Simulation summary

At the DFT-PBEsol level, Ra2CuSbF2 (P63/mmc) shows a calculated band gap of 0.2 eV.
According to DFT-PBEsol, calcium lead erbium sulfide (CaPb4Er4S11) (C2/m) (remark: 4f moments left out) has a net magnetic moment of 0.0 μB/atom.
According to DFT-r2SCAN, Nb2FeB2 (P4/mbm) has a formation energy of -0.7 eV/atom.
According to DFT-HSE06, TiPN3 (C2/c) has a calculated band gap of 1.7 eV.
According to DFT-r2SCAN, actinium beryllium aluminum sulfide (Ac3BeAlS7) (P63) has a calculated least direct gap of 2.87 eV.
At the DFT-HSE06 level, CrSiTe3 (R-3) shows a calculated band gap of 0.9 eV. Experimentally, CrSiTe3 (R-3) has a band gap of 0.4 eV (layered rhombohedral R-3, single crystal, 300 K, UV-visible absorption).
According to DFT-r2SCAN, MgNiB (Pnma) has a volume of 12 Å³/atom.
According to DFT-PBEsol, Tc5SiB2 (I4/mcm) has a formation energy of -0.4 eV/atom.
According to DFT-r2SCAN, SrBeSiO4 (I-4) has a volume of 13 Å³/atom.
At the DFT-r2SCAN level, tetragonal SrZrO3 (I4/mcm) shows a mean electron effective mass of 0.70 m_e.
According to r2SCAN+rVV10, KI3Cl2 (P2/c) has a static dielectric constant of 15.
At the HSE06 with spin-orbit coupling level, calcium palladium iodide (CaPd2I6) (C2/m) shows a calculated band gap of 0.8 eV.
At the DFT-r2SCAN level, Na2ZnSiS4 (I-4) shows an electronic permittivity by r2SCAN of 4.10.
According to r2SCAN+rVV10, Sn2(PO4)(OH) (P1) has a density of 4.27 g/cm³, an energy above competing phases of 36 meV/atom and a cohesive energy of 4.78 eV/atom.
At the r2SCAN+rVV10 level, Si4O7F2 (P1) shows a volume of 14 Å³/atom.
At the DFT-r2SCAN level, Nb (Im-3m) shows a bulk modulus of 176 GPa. Experiment gives it a bulk modulus of 170 GPa (polycrystal, 293 K).
At the DFT-r2SCAN level, magnesium molybdenum boride (MgMoB3) (Cmcm) shows a volume of 10 Å³/atom.
According to AMSET without the carriers' screening of phonons (r2SCAN's bands fitted to HSE06's, with spin-orbit coupling), lithium cobalt rhodium sulfide (Li2CoRhS4) (P2/m) (temperature: 300, bands: hse06, carriers: holes, doping: 19) has a Seebeck coefficient with 10¹⁹ holes per cm³ at 300 K by AMSET of 373 μV/K and a peak power factor with holes at 300 K by AMSET of 23.3 μW/(cm K²).
At the DFT-r2SCAN level, intermetallic YBe2Al3 (P6/mmm) shows a density of 3.28 g/cm³, an energy above competing phases of 157 meV/atom, a cohesive energy of 3.93 eV/atom and a states at Fermi level of 0.44 per eV per atom.
At the r2SCAN+rVV10 level, Ge2HI (P3m1) shows a hole mass in the heaviest direction of 2.54 mₑ, a holes' distance to the next band at their edge of 0.00 eV, an electrons' least distance to the next band, among the states near their edge of 2.18 eV, a holes' least distance to the next band, among the states near their edge of 0.00 eV, a distance from the electrons' edge to the other spin's of 0.00 eV and a distance from the holes' edge to the other spin's of 0.00 eV.
According to DFT-r2SCAN, LiCa2Ag2 (Immm) has a phonon-limited resistivity at 300 K along the best direction in r2SCAN of 10.13 μΩ cm, a ratio of the highest to the lowest resistivity by direction in r2SCAN of 1.72, a phonon-limited resistivity at 77 K by Ziman's formula in r2SCAN of 2.49 μΩ cm, a rise of the phonon-limited resistivity with temperature at 300 K in r2SCAN of 0.351 % per K, a Drude lifetime of the electrons at 300 K in r2SCAN of 16.0 fs and a plasma energy in r2SCAN of 4.96 eV.
According to DFT-r2SCAN, intermetallic Cs2Au2Cd (Immm) has a spin polarisation of the current, negative for the minority spin of 0.0 %.
At the r2SCAN+D4 level, IBr (Cmcm) shows a net magnetic moment of 0.0 μB/atom.
At the DFT-r2SCAN level, MgAgAs (F-43m) shows a volume of 20 Å³/atom. Experiment gives it a volume of 20.25 Å³/atom (diffraction).
At the r2SCAN+D4 level, (H3O)GeCl3 (R3) shows a density of 2.10 g/cm³ and an energy above competing phases of 28 meV/atom.
According to r2SCAN+rVV10, lithium aluminum sulfide (LiAlS2) (I-42d) has a highest vibration at Γ, without the longitudinal shift of 444 cm⁻¹, a strongest Raman line between 120 and 400 cm⁻¹ of 287 cm⁻¹, a scattering efficiency of the strongest Raman line between 120 and 400 cm⁻¹ of 167.9 10⁻⁹ per cm and steradian, a scattering efficiency of all the Raman lines between 120 and 400 cm⁻¹, longitudinal ones aside of 265.7 10⁻⁹ per cm and steradian and a share of the strongest Raman line between 120 and 400 cm⁻¹ in the spectrum's area of 58 %.
At the r2SCAN+rVV10, from the optical spectrum level, ThSbN (I4/mmm) shows a plasma energy of the free electrons of 5.23 eV.
According to DFT (LDA), molybdenum technetium aluminum boride (MoTc3AlB4) (Pmm2) has a reflectance at 58.4 nm by TDDFT of 32.6 %, a reflectance at 30.4 nm by TDDFT of 0.91 %, a depth of absorption at 58.4 nm by TDDFT of 6.1 nm and a depth of absorption at 30.4 nm by TDDFT of 13.4 nm.
At the r2SCAN+rVV10 level, CrSb2S4Br (C2/m) shows a largest atomic moment of 2.77 μB, a magnetisation of 0.00 T and a lead of parallel spins over the best other order of -3 meV per magnetic atom.
At the DFT-r2SCAN level, FeSbSe (P21/c) shows a density of 7.90 g/cm³, an energy above competing phases of 137 meV/atom and a cohesive energy of 3.38 eV/atom. Experimentally, it has a density of 7.65 g/cm³ (arsenopyrite type, 298 K, X-ray density).
According to r2SCAN+rVV10, LiMgSb (Pnma) (remark: without LO-TO splitting) has a highest zone-center phonon frequency of 316 cm-1.
At the DFT-r2SCAN level, sodium rhodium iridium arsenide (NaRhIrAs2) (I-4m2) shows a formation energy of -0.5 eV/atom.